Computed values

## TiBr2Cl (Amm2)
r2SCAN+D3(BJ) results
volume: 26.7 Å³ per atom

## Ti2Si3C5 (I-4m2)
DFT (PBEsol) results
volume: 11.3 Å³ per atom

## PtAg3Cu4 (Pmm2)
r2SCAN meta-GGA results
volume: 14.2 Å³ per atom

## MoCo3B2 (P6/mmm)
r2SCAN meta-GGA results
remark: doubtful: a missing or small moment may come from starting with too little spin, or none
volume: 9.4 Å³ per atom

## PdAuIn (I4mm)
DFT (PBEsol) results
volume: 17.2 Å³ per atom

## VFe2S4 (Cm)
DFT (PBEsol) results
volume: 13.2 Å³ per atom

## Pb4SnS5 (R-3m)
DFT (PBEsol) results
volume: 25.3 Å³ per atom

## NbAl6 (C2/m), +0.8% [001] uniaxial strain
DFT (PBEsol) results
volume: 16.4 Å³ per atom

## W2CoIr (Pmma), -2.25% (010) biaxial strain
PET-MAD-S 1.6 (machine-learned potential) results
volume: 13.5 Å³ per atom

## TiNi2Si6 (Immm), +2% biaxial strain in the (010) plane
r2SCAN meta-GGA results
volume: 14.3 Å³ per atom

## CdTa2O6 (P42/mnm)
DFT (PBEsol) results
volume: 12.4 Å³ per atom

## ZnAl2Se4 (R-3m), +1% (0001) biaxial strain
MACE-MPA-0+D3(BJ) (machine-learned potential) results
volume: 23.6 Å³ per atom
observed: unstrained ZnAl2Se4 (I-4): volume = 23.58 Å³/atom (diffraction)

## Rh3AgCu2Al2 (Pmmm)
SevenNet-0 (machine-learned potential) results
volume: 13.8 Å³ per atom

## Ga2AlB2As5 (P1)
r2SCAN meta-GGA results
volume: 18.9 Å³ per atom

## Ba2InP2 (Cmc21)
DFT (PBEsol) results
volume: 30.7 Å³ per atom

## PtSn4 (P3121)
HSE06 hybrid DFT results
volume: 24.0 Å³ per atom
observed: PtSn4 (Ccce): volume = 23.39 Å³/atom (diffraction)

## Ba2TiSnO6 (Fm-3m)
r2SCAN meta-GGA results
volume: 13.4 Å³ per atom

## Rb2PtBrCl2I (Amm2)
PET-OMat-S (machine-learned potential) results
volume: 38.2 Å³ per atom

## Cr2B3 (Cmcm)
BEEF-vdW results
volume: 7.8 Å³ per atom
observed: volume = 8.10 Å³/atom (diffraction)

## TlCdCrBr6 (P312)
DFT (PBEsol) results
volume: 31.6 Å³ per atom

## Pt7Ag (Fm-3m)
r2SCAN meta-GGA results
volume: 15.4 Å³ per atom

## Mn3FeB3C (Pm), +1.6% biaxial strain in the (001) plane
HSE06 hybrid DFT results
remark: doubtful: it relaxed to a cell whose proportions differ from the given one's by over 8%
volume: 9.2 Å³ per atom

## cotunnite (PbCl2) (Pnma)
WC results
volume: 25.4 Å³ per atom
observed: volume = 25.91 Å³/atom (diffraction)

## Sr5N2SeS (Cm)
HSE06 hybrid DFT results
volume: 25.9 Å³ per atom

## Pd2AlSn (P21/c), -0.8% [001] uniaxial strain
r2SCAN+D3(BJ)-ATM results
volume: 17.1 Å³ per atom

## NaCaIrH6 (P4/nmm), +0.8% biaxial strain in the (001) plane
CHGNet 0.3.0 (machine-learned potential) results
volume: 11.0 Å³ per atom

## Y3Zn2Ga (P-3m1)
r2SCAN meta-GGA results
volume: 22.7 Å³ per atom

## Pb2CdSnSe4 (R-3m)
r2SCAN meta-GGA results
volume: 27.2 Å³ per atom

## BaCaSc4O8 (F-43m)
DFT (PBEsol) results
volume: 14.0 Å³ per atom

## Ti2CrAg (P4/mmm)
vdW-DF3-opt2 results
volume: 15.3 Å³ per atom

## CrRu (Pm-3m)
r2SCAN meta-GGA results
volume: 13.4 Å³ per atom

## SnPtO4 (Cmmm), +0.75% (100) biaxial strain
mBEEF results
volume: 11.7 Å³ per atom